Simulation summary

V3MnGa2C2 [P-3m1] (P-3m1 ordered phase, 17% dissimilar pairs) was studied in WC, where its net spin moment equals 0.33 μB per atom.
Within r2SCAN, Ni9ZnSn2 [P4/mmm] is found to have a density of states within about 0.4 eV of the Fermi energy of 0.726 states/eV per atom, a spin polarization around the Fermi energy of -40.91 %, a GH of 84.21 GPa, a Young's modulus (Voigt–Reuss–Hill average) of 219.7 GPa, a c11 of 263.6 GPa and a c12 of 147.4 GPa.
Ca2RhPt3 [R-3m] was studied in revTPSS (remark: doubtful: it includes the strain energy of another functional's geometry), where its formation enthalpy equals -0.74 eV per atom.
Within HSE06+D3, RhTeCl [C2/m] ([001], [010] shear strain component = +2.4%) is found to have a calculated minimum vertical band gap of 1.790 eV, a hole conductivity effective mass (directional harmonic mean) of 1.430 m₀, an energy relative to the unstrained structure of 1.346 meV atom⁻¹ and a shear stress τ of 0.768 GPa. Measurements on unstrained RhTeCl (C2/m) find a band gap of 0.7 eV (295 K, transmission EELS excitation onset).
FeB (iron monoboride) [Pnma] (spin spiral with a rotation angle of 90°) was studied in LDA, where its maximum site-projected spin moment equals 0.153 μ_B. Experiment gives FeB (Pnma) an ordered moment of 1.1 μB (for Fe, 4 K, magnetisation).
Within rev-vdW-DF2, ordered Ge1.5Si1.5C2 [R3m] (at 4 GPa) is found to have a density of states within about 0.2 eV of the Fermi energy of 0.217 states/eV per atom.
Ba2CuOsO6 [I4/m] ((001) biaxial strain, ε = -4.5%) was studied in PBEsol, where its length of lattice vector a equals 5.334 Å, its length of lattice vector c equals 9.195 Å, its density equals 7.928 g/cc, its average nearest-neighbour interatomic distance equals 2.068 Å, its minimum distance from O to its nearest neighbors equals 1.895 Å and its first-shell O bond distance (max.) equals 1.947 Å.
Within PET-OMat-S (machine-learned potential), MnGa2 [P4/mmm] is found to have a c44 of 62.06 GPa, a Voigt-Reuss-Hill Poisson ratio ν_VRH of 0.220, a longitudinal sound velocity vl (polycrystalline) of 5.346 km s⁻¹, a transverse acoustic velocity vT in polycrystalline form of 3.202 km s⁻¹ and a θD from elastic constants of 417.6 K.
CdOsCl6 [R-3] was studied in SevenNet-0 (machine-learned potential), where its min. optical phonon freq. at Γ (imag. as negative) equals 52.36 1/cm.
Within TASK, Y2NiPdAs2 [Pmc2_1] (+1.6% [010] uniaxial strain, lateral dimensions fixed) is found to have a density of states within about 0.4 eV of the Fermi energy of 0.291 states/eV per atom.
Within DD-RSH-CAM, LiNbO3-type magnesium titanate [R3c] is found to have a calculated minimum vertical band gap of 6.866 eV. In the lab, MgTiO3 (R-3) shows a band gap of 3.7 eV (298 K).
Within HSE06, alpha-niobium dioxide is found to have a calculated energy band gap of 1.46 eV. In experiments on it, the band gap is 0.88 eV.
Within HSE06+D3, α-nitrogen [Pa-3] (at 1.5 GPa) (remark: doubtful: the pseudopotential, basis or grid may have caused an error) is found to have an average volume per atom of 17.6 Å³ per atom.
Within GFN1-xTB (tight binding), Ga7N5P2 [R3m] is found to have an average volume per atom of 15.9 Å³ per atom.
Within HSE06, Co2Pt2Ni3Al7 [P4/mmm] ((001) biaxial strain, ε = +1%) is found to have a density of states within about 0.4 eV of the Fermi energy of 0.288 states/eV per atom, an energy relative to the unstrained structure of 1.115 meV atom⁻¹ and a mean in-plane stress σ∥ (positive = tensile) of 1.504 GPa.
Within BEEF-vdW, Hf3ZrIn2C2 [P-3m1] (P-3m1 ordered phase, 17% dissimilar pairs) (remark: doubtful: it includes the strain energy of another functional's geometry) is found to have a formation enthalpy of -0.72 eV per atom.
CaY3Ga8 [R3m] was studied in PET-OMAD-S (machine-learned potential), where its min. optical phonon freq. at Γ (imag. as negative) equals 77.32 1/cm.
ScTi2As [Cmcm] was studied in HSE06, where its average volume per atom equals 18.0 Å³ per atom.
Within HSE06, MgTi3Ir2NiIn2 [Amm2] is found to have an average volume per atom of 16.1 Å³ per atom.
ScGa2YN4 [Pmm2] was studied in r2SCAN+rVV10, where its average electron effective mass equals 0.26 m₀.
Within PET-MAD-S 1.6 (machine-learned potential), TiW4 [I4/m] is found to have a GH of 103.5 GPa, a Young's modulus (Voigt–Reuss–Hill average) of 266.5 GPa, a c11 of 341.0 GPa, a c12 of 140.7 GPa, a c13 of 139.9 GPa and a c33 of 354.6 GPa.
Within r2SCAN, Hf3Pd4Si4 [Immm] is found to have a density of 10.22 g/cc, an average nearest-neighbour interatomic distance of 2.516 Å, a length of lattice vector a of 3.964 Å, a lattice parameter b of 6.755 Å, a length of lattice vector c of 13.03 Å and a first-shell ⟨d⟩ at the Hf site of 2.907 Å.
Within SCAN+rVV10, Ni7Au2 [P-62m] is found to have a density of states within about 0.2 eV of the Fermi energy of 0.888 states/eV per atom, a spin polarization around the Fermi energy of -63.53 % and a maximum site-projected spin moment of 0.815 μ_B.
Within GAM, MoWCo3 [Cc] is found to have a density of states within about 0.2 eV of the Fermi energy of 1.012 states/eV per atom.
C10H14FeN4O12 [P-1] (at 8 GPa) was studied in HSE06, where its net spin moment equals 0.10 μB per atom.
RbPbI3 [R-3c] was studied in PET-OMat-S (machine-learned potential), where its formation enthalpy equals -1.11 eV per atom.
PtSnMoTe6 [P3m1] was studied in HSE06, where its density of states within about 0.2 eV of the Fermi energy equals 0.181 states/eV per atom.
Within HSE06, MgSnH6 [R-3] (remark: doubtful: two programs disagree under PBEsol) is found to have a Voigt-Reuss-Hill Poisson ratio ν_VRH of 0.046.
orthorhombic CaVO3 was studied in r2SCAN, where its length of lattice vector a equals 5.360 Å, its lattice parameter b equals 7.522 Å, its length of lattice vector c equals 5.315 Å, its density equals 4.309 g/cc, its average nearest-neighbour interatomic distance equals 2.006 Å and its minimum distance from Ca to its nearest neighbors equals 2.368 Å. When it is measured, b = 7.543 Å (orthorhombic GdFeO3-type perovskite, four-axes X-ray diffraction, on the paper's own axes) and the density is 4.291 g/cm³ (perovskite type, X-ray cell volume).
Within rVV10, C24H16F4I2N2 [P-1] (-1.2% strain applied along the [010] axis) (remark: doubtful: the cells may differ in a second way, such as a distortion that only some of them made, so their differences needn't come from the stated change) is found to have an average electron effective mass of 4.10 m₀.
Within r2SCAN, NaTaF3 [Imma] (at the lattice parameters of NaVF3) (remark: doubtful: a missing or small moment may come from starting with too little spin, or none) is found to have a density of states within about 0.2 eV of the Fermi energy of 0.976 states/eV per atom.
Within LDA, RbAuI4O12 [C2] is found to have a calculated energy band gap of 2.10 eV. In experiments on it, the band gap is 2.5 eV.